DFT results

According to HSEsol, IrIn2Sn2 in Aea2 (1 + 1 superlattice) has a calculated electronic band gap of 0.00 eV.

According to rSCAN, CsRb2Au3As2 in R-3m, No. 166 (remark: doubtful: it includes the strain energy of another functional's geometry) has a formation energy of -0.57 eV/atom.

At the PBEsol level, TiMnCo4Sn2 in P4/nmm, No. 129 (2/2 superlattice) shows a DOS within ~0.4 eV of EF of 0.490 states/eV per atom, a spin polarisation near the Fermi level of 28.51 % and a maximum atom-resolved spin moment of 3.277 μ_B.

At the LDA level, BaSrO4 in P-1, No. 2 (2/2 superlattice) (remark: doubtful: the cells may differ in a second way, such as a distortion that only some of them made, so their differences needn't come from the stated change) shows a calculated electronic band gap of 2.30 eV.

According to PBEsol, Mn2Co2Pt2AlGa in P-4m2, No. 115 (1/1 superlattice) has a V/N of 13.0 Å3/atom.

At the PBE0 level, Cu2AlGaO4 in P-3m1, No. 164 (1/1 superlattice) shows a calculated electronic band gap of 3.63 eV. When CuAl0.5Ga0.5O2 (alloy, R-3m) is measured, the band gap is 2.84 eV (optical absorption).

According to PBEsol, Ni5CuIn2 in R-3m, No. 166 has a formation energy of -0.05 eV/atom.

At the AM05 level, TiAlB4 in P6/mmm (1 + 1 superlattice) shows a DOS within ~0.4 eV of EF of 0.236 states/eV per atom.

At the SCAN+rVV10 level, TiCuAu in P6/mmm, No. 191 (2/2 superlattice) shows a V/N of 14.8 Å3/atom.

At the SG4 level, K2AlInSb2 in Cm, No. 8 (1/1 superlattice) (remark: doubtful: the gap is so narrow that the bands may be inverted) shows a me* of 0.17 m_e.

According to HSE06, Sr2GaNbO6 in Fm-3m has a V/N of 12.3 Å3/atom.

At the RPA@PBEsol level, Co2GaGe in Fm-3m (remark: doubtful: it includes the strain energy of another functional's geometry) shows a formation energy of -0.08 eV/atom.

At the OFR2 level, Nd2O3 in P-3m1, No. 164 shows a V/N of 14.7 Å3/atom. Experimentally, Nd2O3 (P321) has a volume of 15.35 Å³/atom (diffraction).

According to r2SCAN, W2B3 in Cmcm, No. 63 has a V/N of 9.4 Å3/atom.

According to r2SCAN0, wolframite-type MnMoO4 (remark: not the ground state) has a calculated electronic band gap of 2.57 eV.

According to PBEsol, Ga2SSe2 in I41md, No. 109 has a V/N of 27.3 Å3/atom.